First-principles data

| compound | symmetry | system | method | remark | result | observed |
|---|---|---|---|---|---|---|
| (11-20)-oriented trigonal LaYS3 surface | #156 | 9.0 Å film | SCAN | - | theoretical VBM–CBM gap 2.57 eV | bulk LaYS3 (P21/m): band gap 2.0 eV (at an unstated temperature) |
| orthorhombic Sb2Se3 | #62 | two-dimensional (2D) nanosheet, 2 layers | PBE+D3(BJ) | - | valence band maximum below the vacuum level 4.96 eV | Sb2Se3 (orthorhombic, Pbnm setting, Pnma): ionisation energy 5.13 eV ((100) face, XPS valence band edge and secondary electron cut-off) |
| (11-20)-oriented rhombohedral ordered In0.75Ga0.25N surface | #160 | 8.6 Å film | PBEsol+D3 | - | electron affinity χ 4.57 eV | - |
| tetragonal HfZrNb2O8 | #121 | - | PBE | doubtful: it includes the strain energy of another functional's geometry | ΔH_mix relative to ZrNbO4 (P-4m2) and HfNbO4 (P-4m2) 0.064 meV atom⁻¹ | - |
| hexagonal MoSeTe | #186 | two-dimensional (2D) nanosheet, 3 layers | HSE06@PBE | doubtful: the step to a band edge, which was taken from another method's bands, may not hold here | theoretical VBM–CBM gap 0.68 eV | - |
| trigonal HfSSe | #156 | two-dimensional (2D) nanosheet, 3 layers | HSE06@PBE | - | theoretical direct band gap 2.490 eV | - |
| GeO | - | two-dimensional (2D) nanosheet | PBEsol | - | conduction-band effective mass 0.64 mₑ | - |
| Si4C | I-4m2 | - | PBEsol | - | formation energy 0.24 eV/atom | - |
| rhombohedral NaTlO2 | #166 | neutral V_Na center, 28-atom cell, from the pure elements | MACE-MPA-0 (machine-learned potential) | - | formation energy 3.04 eV | - |
| (110)-oriented tetragonal ordered Sc0.6Al0.4N surface | #139 | 8.7 Å film | PBE | - | theoretical direct band gap 0.923 eV | - |
| Ruddlesden–Popper Sr3V2O7 | #139 | - | PBEsol | - | cell length a 3.795 Å; lattice parameter c 20.19 Å | a = 3.839, c = 20.25 Å (tetragonal, polycrystal, powder X-ray diffraction) |
| trigonal Cd3Zn3TeS2Se3 | #157 | neutral V_Cd center, 36-atom cell | vdW-DF-C09 | doubtful: the moment doesn't fit the electron count, so bands are partly filled on this k-mesh | net spin magnetic moment per cell 0.650 Bohr magnetons; maximum local spin moment 0.165 Bohr magnetons | - |
| (010)-oriented monoclinic ordered Cd0.5Zn0.5Te surface | #8 | 11.1 Å film | r2SCAN | - | γ_surf 0.28 J/m^2 | - |
| trigonal ordered Ga0.5Al0.5Bi | #156 | neutral Al_i center, 36-atom cell | PBEsol | - | largest displacement of a host atom 0.108 Å | - |
| cubic Cs2MgZnF6 | #225 | - | LDA | doubtful: it includes the strain energy of another functional's geometry | ΔH_mix relative to CsMgF3 (Pm-3m) and CsZnF3 (Pm-3m) 0.848 meV atom⁻¹ | - |
| (001)-oriented monoclinic NiSeS surface | #14 | 11.4 Å film | optB88-vdW | - | electronic DOS in a window of about ±0.2 eV centered on the Fermi energy 0.697 states/eV per atom | - |
| tetragonal TaNb2WRu2 | #99 | - | SCAN | - | electronic DOS in a window of about ±0.4 eV centered on the Fermi energy 0.833 states/eV per atom | - |
| monoclinic RuRhO4 | #14 | As_O center (next to 2 Rh and 1 Ru), 12.5% As | optB88-vdW | - | electronic DOS in a window of about ±0.4 eV centered on the Fermi energy 0.528 states/eV per atom | - |
| (11-20)-oriented trigonal EuZn2PAs surface | #156 | 8.2 Å film | PBEsol | - | spin polarization near the Fermi level 94.96 %; maximum local spin moment 6.642 Bohr magnetons | - |
| Ge4S2SeTe | Cm | sheet, 1 layer | rev-vdW-DF2 | doubtful | valence band maximum below the vacuum level 4.81 eV | - |
| (010)-oriented monoclinic ordered Sn0.5Ge0.5S surface | #8 | 7.8 Å film | PBEsol | - | mean distance to the closest neighbouring atom 2.489 Å; geometric slab thickness excluding atomic radii 6.253 Å; shortest nearest-neighbor distance 2.422 Å | - |
| Ti2Nb5 | C2/m | - | PBE | - | cell length a 18.99 Å; lattice constant b 4.628 Å; lattice parameter c 2.854 Å; crystal density 7.459 g/cm^3; mean distance to the closest neighbouring atom 2.815 Å; interaxial angle β in the conventional cell 95.76 degrees | - |
| orthorhombic Ag3Zn3Ge2 | #25 | neutral V_Ag center (site 1 of 2), 32-atom cell, from the pure elements | MACE-MPA-0 (machine-learned potential) | - | formation energy 0.24 eV | - |
| rhombohedral PdAu | #166 | Pt_Pd center, under +1% of biaxial strain in the (0001) plane ({111} on the underlying cubic axes), 1 in 16 | PBEsol | doubtful | electronic DOS in a window of about ±0.4 eV centered on the Fermi energy 0.667 states/eV per atom | - |